Compound & Symmetry & System & experimental value & Theory & Remark & Result \\
\hline
ordered Ge₁.₅Si₁.₅N₄ & C2 & - & - & PBE0 & - & calculated largest gap near EF 5.239 eV; calculated energy of the lowest unoccupied state relative to the highest occupied state 5.239 eV \\
rhombohedral BiFeO3 & R3c & neutral O interstitial, 30-atom cell & - & LDA & - & calculated largest gap near EF 0.932 eV; calculated energy of the lowest unoccupied state relative to the highest occupied state 0.932 eV \\
GeSb₂Se₄ & - & Sn substituting for Sb (SnSb) (site 2 of 2) in a sheet, 1 in 8 & - & rev-vdW-DF2 & - & calculated largest gap near EF 0.301 eV; calculated energy of the lowest unoccupied state relative to the highest occupied state 0.000 eV \\
lanthanum yttrium aluminum oxide LaYAl₂O₆ & R32 & - & - & HSE & - & calculated largest gap near EF 6.276 eV; calculated energy of the lowest unoccupied state relative to the highest occupied state 6.276 eV \\
lead aluminum tin oxide PbAl₂SnO₆ & R3 & - & - & HSE06@PBE & - & calculated largest gap near EF 2.421 eV; calculated energy of the lowest unoccupied state relative to the highest occupied state 2.421 eV \\
cubic perovskite CsCdF3 & Pm-3m & neutral Cs vacancy, 40-atom cell & - & GGA-PBEsol & - & calculated largest gap near EF 3.203 eV; calculated energy of the lowest unoccupied state relative to the highest occupied state 0.000 eV \\
cubic Mg₂Ge & - & Sn substituting for Ge (SnGe), 1 in 16 & undoped Mg2Ge (antifluorite, Fm-3m): band gap 0.54 eV (298 K, indirect) & HSE & - & calculated largest gap near EF 0.519 eV; calculated energy of the lowest unoccupied state relative to the highest occupied state 0.519 eV \\
ordered Sc₀.₇₅Al₀.₂₅N & I4/mmm & Zr substituting for Sc (ZrSc) (site 2 of 2), 1 in 12 & - & GGA-PBE & - & calculated largest gap near EF 0.355 eV; calculated energy of the lowest unoccupied state relative to the highest occupied state 0.000 eV \\
rutile HfO₂ & - & N substituting for O (NO), 1 in 16 & undoped HfO2 (phase not stated): band gap 6.0 eV & HSE & doubtful & calculated largest gap near EF 2.675 eV \\
cadmium sulfide CdS & P6₃mc & - & CdS (hexagonal): band gap 2.5 eV (direct, bulk) & HSE06@PBE & - & calculated largest gap near EF 1.929 eV; calculated energy of the lowest unoccupied state relative to the highest occupied state 1.929 eV \\
WMoS₂Te₂ & P3m1 & - & - & HSE & - & calculated largest gap near EF 0.821 eV; calculated energy of the lowest unoccupied state relative to the highest occupied state 0.821 eV \\
HfTiO4 & Pmn21 & neutral Hf vacancy, 24-atom cell & HfTiO4 (orthorhombic, Pbcn): optical gap 3.42 eV (film, annealed, indirect allowed transition, XPS Hf:Ti 0.38:0.62, optical absorption) & HSE & doubtful & calculated largest gap near EF 2.399 eV \\
ordered Al₀.₅Ga₁.₅O₃ & R3 & In substituting for Al (InAl), 1 in 4 & Al0.5Ga1.5O3 (alloy, monoclinic beta, C2/m): band gap 5.15 eV (film, XPS energy loss onset) & HSE06@PBE & - & calculated largest gap near EF 4.623 eV; calculated energy of the lowest unoccupied state relative to the highest occupied state 4.623 eV \\
BiSbSeTe₂ & P1 & neutral missing Te atom (VTe) (site 3 of 4), 30-atom cell & - & HSE & - & calculated largest gap near EF 0.497 eV; calculated energy of the lowest unoccupied state relative to the highest occupied state 0.497 eV \\
lithium tantalum niobium oxide Li₂TaNbO₆ & R3 & Zn substituting for Li (ZnLi) (site 1 of 2), 1 in 8 & - & PW91 & - & calculated largest gap near EF 3.068 eV; calculated energy of the lowest unoccupied state relative to the highest occupied state 0.000 eV \\
Cs2TiCl6 & Fm-3m & S substituting for Cl, 1 in 24 & Cs2TiCl6 (Fm-3m): optical gap 2.54 eV (film, optical absorption onset) & PBE0 & doubtful & calculated largest gap near EF 2.242 eV \\
smithsonite (ZnCO3) & R-3c & Au substituting for Zn, 1 in 6 & - & GGA-PBE & - & calculated largest gap near EF 1.850 eV; calculated energy of the lowest unoccupied state relative to the highest occupied state 0.448 eV \\
ordered Al₀.₇₅In₀.₂₅N & P-43m & - & - & HSE06@PBE & - & calculated largest gap near EF 3.542 eV; calculated energy of the lowest unoccupied state relative to the highest occupied state 3.542 eV \\
PbFCl-type SrFBr & - & - & - & r²SCAN & - & calculated largest gap near EF 5.832 eV; calculated energy of the lowest unoccupied state relative to the highest occupied state 5.832 eV \\
ScIn3AlN5 & R3m & - & - & LDA & - & calculated largest gap near EF 0.526 eV; calculated energy of the lowest unoccupied state relative to the highest occupied state 0.526 eV \\
corundum-type In2O3 & R-3c & - & band gap 3.0 eV (corundum type, approximate) & WC & - & calculated largest gap near EF 1.047 eV; calculated energy of the lowest unoccupied state relative to the highest occupied state 1.047 eV \\
ordered Sn₀.₅Si₀.₅O₂ & Cmmm & - & - & GGA-PBEsol & - & calculated largest gap near EF 2.141 eV; calculated energy of the lowest unoccupied state relative to the highest occupied state 2.141 eV \\
GeSb₂Se₂Te₂ & R3m & neutral missing Sb atom (VSb) (site 2 of 2), 28-atom cell & - & rev-vdW-DF2 & - & calculated largest gap near EF 0.475 eV; calculated energy of the lowest unoccupied state relative to the highest occupied state 0.000 eV \\
tantalum oxide Ta₂O₅ & Cmmm & - & Ta2O5 (phase not stated): band gap 3.9 eV & HSE06@PBE & - & calculated largest gap near EF 4.009 eV; calculated energy of the lowest unoccupied state relative to the highest occupied state 4.009 eV \\